Simulation summary

[r2SCAN] Al4Co2Fe (I4/mmm, tetragonal): theoretical bandgap energy = 0.0 eV
[HSEsol] Bi2Mg16Cd7Te23 (P1): theoretical bandgap energy = 1.6 eV
[HSE06] ReAsS (Pmn2_1, orthorhombic): theoretical bandgap energy = 0.0 eV
[HSE06] Ta2Sn2ZrGaLiO13 (C222_1, orthorhombic): theoretical bandgap energy = 3.9 eV
[r2SCAN] InZr7Hf2C8Sb (P3m1, trigonal): theoretical bandgap energy = 0.0 eV
[GW (G0W0 from r2SCAN)] zircon-type HfSiO4, start: r²SCAN: theoretical bandgap energy = 8.2 eV; vs experiment: HfSiO4 (amorphous): band gap = 6.0 eV
[r2SCAN] Co3ZnN (Pm-3m), no spin: theoretical bandgap energy = 0.0 eV
[HSE06] beta-AlGaO3: theoretical bandgap energy = 5.2 eV; vs experiment: AlGaO3 (alloy, R-3c): band gap = 6.45 eV (film, XPS energy-loss onset)